| Compound | Symmetry | Case | Functional | Remark | Result | lab value |
|---|---|---|---|---|---|---|
| Zr5Te4 | I4/m | -1.6% biaxial strain in the (001) plane | r2SCAN | - | volume 24.9 Å³/atom | unstrained Zr5Te4 (I4/m): volume = 24.74 Å³/atom (293 K, diffraction) |
| MnFeGe2 | P4/mmm | -2.25% biaxial strain in the (100) plane, other dimensions held | PBEsol+DMFT | - | largest lasting moment of a d shell in the paramagnet 0.578 μB; largest instantaneous moment of a d shell 1.961 μB; mass enhancement of the quasiparticles 1.553 | - |
| Zn2HgN6F6 | No. 12 | - | vdW-DF-C09 | - | volume 14.2 Å³/atom | - |
| MnSn2TaO8 | No. 71 | - | PBEsol | - | energy of formation -2.01 eV/atom | - |
| HgAsP | No. 5 | - | PBEsol | doubtful | density of states within about 0.2 eV of the Fermi level 0.319 states/eV per atom | - |
| MnFe3 | No. 123 | - | HSE06 | doubtful: it includes the strain energy of another functional's geometry | energy relative to the Fm-3m order 44.86 meV/atom | - |
| AlO | No. 44 | with the lattice vectors of GaO | HSE12s | - | computed band gap 3.31 eV | - |
| Na2O | No. 194 | - | RPA@r²SCAN | - | energy of formation -1.26 eV/atom | Na2O (Fm-3m): formation enthalpy = -415.9 kJ/mol (298 K) |
| AuZnAs | No. 216 | - | AM05 | - | density of states within about 0.4 eV of the Fermi level 0.297 states/eV per atom | - |
| ZrNiRh2 | No. 47 | - | r2SCAN | - | density of states within about 0.4 eV of the Fermi level 0.923 states/eV per atom | - |
| CsRbO2 | No. 39 | ordering with C2 symmetry, 50% of pairs unlike | r2SCAN | - | volume 24.2 Å³/atom | - |
| orthorhombic In2W3O12 | - | ε_biax = -1.5% in the (001) plane | PBEsol | - | lowest optical phonon at the zone centre (negative if imaginary) -26.42 cm⁻¹ | - |